1. trigonal ordered In0.5Sc0.5As2N3 (P3m1): MACE-MPA-0 (machine-learned potential) energy of formation 0.27 eV per atom
2. wurtzite ZnO (P63mc), -0.5% uniaxial strain along [11-20]: GGA-PBE energy relative to the unstrained cell 0.118 meV/atom, uniaxial stress, positive in tension -0.579 GPa
3. CoZnO2 (P3m1), +0.75% biaxial strain in the (0001) plane: GGA-PBE (remark: not the ground state) volume 12.2 Å³ per atom
4. tetragonal Ca3Fe2O6 (I4/mmm): PBE+U lattice constant a 3.856 Å, lattice constant c 18.98 Å
5. cubic HfCo2 (Fd-3m): GGA-PBEsol lowest optical phonon at the zone centre (negative if imaginary) 109.0 cm⁻¹
6. trigonal Ga3Al3P5As (P3m1): GGA-PBEsol mean electron mass 0.31 electron masses
7. orthorhombic SnHfO4 (Cmmm): HSE06@PBE calculated smallest direct gap 4.179 eV
8. monoclinic Y2AlBN4 (Cm): GGA-PBE lattice constant a 11.21 Å, lattice constant b 3.472 Å, lattice constant c 6.207 Å, density 4.208 g/cm³, mean distance to the nearest neighbour 1.782 Å, β of the conventional cell 117.4 °
9. rhombohedral Hg2AsBr (R-3m): MACE-MPA-0 (machine-learned potential) energy of formation -0.08 eV per atom
10. tetragonal La2ScAlO6 (P4/mmm), under an applied pressure of 1.5 GPa: HSE calculated band gap 4.37 eV
11. monoclinic CsInV2O7 (P2/c): PBE+U net moment 0.00 μB per atom
12. cubic Ca6ZrO8 (Fm-3m): HSE06@PBE calculated band gap 6.04 eV
13. rhombohedral strontium nitride chloride (R-3m), (0001) biaxial strain, ε = -2%: GGA-PBEsol lattice constant a 3.776 Å, lattice constant c 21.22 Å, density 4.271 g/cm³, mean distance to the nearest neighbour 2.697 Å, shortest distance from Cl to its first shell of neighbours 3.083 Å, longest distance from Cl to its first shell of neighbours 3.083 Å [expt.: unstrained Sr2NCl (R-3m): a = 3.889, c = 20.898 Å (powder diffraction)]
14. trigonal ordered MgS0.25Se0.25Te0.5 (P3m1): GGA-PBE mean electron mass 0.21 electron masses
15. monoclinic Cd3Ga2SnO8 (Cm), (100) biaxial strain, ε = +2%: PBE+D3(BJ) mean electron mass 0.12 electron masses
16. wurtzite Si0.5Ge0.5: PET-OMAD-S (machine-learned potential) energy relative to the R-3m structure 5.05 meV/atom
17. hexagonal tantalum digermanide (P6222): r²SCAN volume 16.0 Å³ per atom [expt.: volume 15.79 Å³/atom (diffraction)]
18. trigonal ordered Cd0.125Hg0.125Zn0.75S (P3m1), +4.5% shear deformation between [11-20] and [1-100]: GGA-PBEsol mean distance to the nearest neighbour 2.350 Å, shortest distance from Cd to its first shell of neighbours 2.469 Å, longest distance from Cd to its first shell of neighbours 2.493 Å
19. WS2, sheet, +4% biaxial strain in its plane: GGA-PBE energy relative to the unstrained cell 47.81 meV/atom, mean in-plane stress, positive in tension 6.075 N/m
20. tetragonal ordered Ge0.5Si2.5N4 (I-4), (100) biaxial strain, ε = +0.75%: PET-MAD-S 1.6 (machine-learned potential) volume 9.9 Å³ per atom
21. orthorhombic barium carbonate (Pnma): LDA lattice constant a 6.160 Å, lattice constant b 5.254 Å, lattice constant c 8.854 Å, density 4.574 g/cm³, mean distance to the nearest neighbour 1.566 Å, shortest distance from Ba to another atom 2.683 Å [expt.: a = 6.434, b = 5.315, c = 8.904 Å (diffraction, on the paper's own axes), density 4.3 g/cm³ (synthetic)]
22. zircon-type hafnium(IV) silicate: HSE06@PBE calculated smallest direct gap 7.895 eV
23. orthorhombic ordered PtSn0.5Si0.5 (Pmn21), biaxially strained by +2% in the (001) plane, cell otherwise fixed: r²SCAN density of states within about 0.2 eV of the Fermi level 0.284 states/eV per atom, mean in-plane stress, positive in tension 6.046 GPa
24. rhombohedral ordered Ga0.75Al0.25Bi (R3m), lattice fixed to that of Ga3AlSb4: GGA-PBE (remark: doubtful) density of states within about 0.2 eV of the Fermi level 0.042 states/eV per atom
25. tetragonal Ti2RuFe (P4/mmm): RPBE (remark: doubtful) density of states within about 0.2 eV of the Fermi level 0.322 states/eV per atom
26. ScLuO3 (R3): MACE-MPA-0 (machine-learned potential) energy of formation -3.75 eV per atom
27. α-zirconium, under uniaxial strain of +1% in the [0001] direction: GGA-PBE lowest optical phonon at the zone centre (negative if imaginary) 74.73 cm⁻¹
28. trigonal GaAl2As3 (P3m1), lattice fixed to that of GaAl2P3: PET-MAD-S 1.6 (machine-learned potential) shear modulus (Hill average) 41.07 GPa, Young's modulus (Hill average) 109.7 GPa, elastic constant C11 176.7 GPa, elastic constant C12 83.17 GPa, elastic constant C13 72.30 GPa, elastic constant C33 187.8 GPa
29. KFeF3 (Pm-3m): LDA (remark: not the ground state) largest spin moment on one atom 3.655 μB [expt.: ordered moment 4.4 μB (perovskite, for Fe, neutron diffraction)]
30. trigonal Ba2TiVS6 (P-3m1), biaxially strained by +2% in the (0001) plane, cell otherwise fixed: GGA-PBE (remark: doubtful) density of states within about 0.2 eV of the Fermi level 0.348 states/eV per atom, spin polarisation near the Fermi level 38.98 %
31. tetragonal Sr3HfZr2O9 (P4/mmm), +2% strain along the [001] axis, no transverse cell relaxation: GGA-PBEsol hole mass (harmonic mean over directions) 1.290 m_e, energy relative to the unstrained cell 5.415 meV/atom, uniaxial stress, positive in tension 6.334 GPa
32. monoclinic Y3Sc4AlN8 (Pm): PET-OMat-S (machine-learned potential) shear modulus (Hill average) 114.3 GPa, Young's modulus (Hill average) 277.9 GPa, Poisson's ratio (Hill average) 0.215, longitudinal speed of sound in a polycrystal 8.050 km/s, transverse speed of sound in a polycrystal 4.849 km/s, elastic Debye temperature 687.9 K